{"formula": "MgSiAsP", "sg": "No. 1", "case": "P1 configuration, 58% heteroatomic pairs", "xc": "PBEsol", "volume [A^3/atom]": 22.0}
{"formula": "C12H6N2O2S2", "sg": "No. 14", "xc": "r2SCAN+D3(BJ)", "volume [A^3/atom]": 11.2, "measured": "volume = 11.47 Å³/atom (171 K, diffraction)"}